Computed values

DFT-r2SCAN predicts that Mg5Si (P-62m, hexagonal) has a formation energy of 0.09 eV/atom.
MACE-MPA-0 (machine-learned potential) predicts that L11 CuAu has a volume of 15.4 Å³/atom. Measurements on CuAu (P4/mmm) find a volume of 14.39 Å³/atom (diffraction).